First-principles data

orthorhombic AuAg2Sn (Pmm2, no. 25), +0.8% isotropic strain within the (010) plane
functional: PET-OMAD-S (machine-learned potential)
cell volume per atom: 18.9 A^3/atom

monoclinic VOF3 (P21/c, no. 14)
functional: SCAN
remark: doubtful: it includes the strain energy of another functional's geometry
ΔE relative to Pnc2: -86.43 meV atom⁻¹

monoclinic Sc3In2Al3N8 (C2/m, no. 12)
functional: DFT-PBEsol
minimum first-shell distance around N: 2.021 Å
maximum first-shell N–neighbour separation r_max: 2.366 Å

B2 RuAl (Pm-3m), at 2 GPa
functional: DFT (LDA)
cell volume per atom: 12.8 A^3/atom
experiment: RuAl (Pm-3m) at ambient pressure: volume = 13.39 Å³/atom (diffraction)

tetragonal ordered Zr0.5Hf0.5O2 (P-4m2, no. 115)
functional: DFT-PBEsol
cell volume per atom: 10.9 A^3/atom

Na2Te3 (Cmce)
functional: PBE+D3(BJ)
mh* (harmonic average over directions): 0.410 m_0

monoclinic Y3GaAlN5 (Cm, no. 8)
functional: MACE-MPA-0 (machine-learned potential)
heat of formation: -1.15 eV per atom

cubic NbW2Al (Fm-3m, no. 225)
functional: LDA (VWN)
N(E) within ~0.2 eV of EF: 0.918 states/eV per atom
Fermi-surface average of vF: 4.412 10⁵ m/s

monoclinic NbW3S3Se5 (Pm, no. 6), +3.6% isotropic strain within the (001) plane
functional: PBE+D3(BJ)
computed bandgap energy: 0.00 eV

rammelsbergite (NiAs2) (Pnnm, no. 58), +1.2% [010] uniaxial strain
functional: DFT (LDA)
N(E) within ~0.2 eV of EF: 0.411 states/eV per atom

orthorhombic VWN2 (Pmm2, no. 25), +2.4% isotropic strain within the (001) plane
functional: DFT-PBE
N(E) within ~0.2 eV of EF: 0.521 states/eV per atom
strain energy: 26.12 meV atom⁻¹
average of the two in-plane principal stresses (tension taken as positive): 18.00 GPa

Hf3TiN4 (R-3m)
functional: DFT-PBE
heat of formation: -1.71 eV per atom

trigonal HfO2 (P-3m1, no. 164)
functional: PBE+D3(BJ)
computed bandgap energy: 4.55 eV
experiment: HfO2 (phase not stated): band gap = 5.8 eV

monoclinic In6AlAs7 (Cm, no. 8)
functional: DFT (r2SCAN)
mh* (harmonic average over directions): 0.069 m_0

rhombohedral ordered Ge0.4Si0.6 (R3m, no. 160), +2% isotropic strain within the (0001) plane
functional: DFT-PBEsol
cell volume per atom: 21.7 A^3/atom

layered perovskite Sr2RuO4 (I4/mmm)
functional: DFT-PBEsol
cell volume per atom: 13.3 A^3/atom
experiment: volume = 13.60 Å³/atom (diffraction)